Simulation summary

formula, space group, method, cell length a [Å], unit-cell parameter c [Å], lab value
VCo3, P63/mmc, vdW-DF-cx, 4.917, 11.985, "a = 5.032, c = 12.27 Å (diffraction)"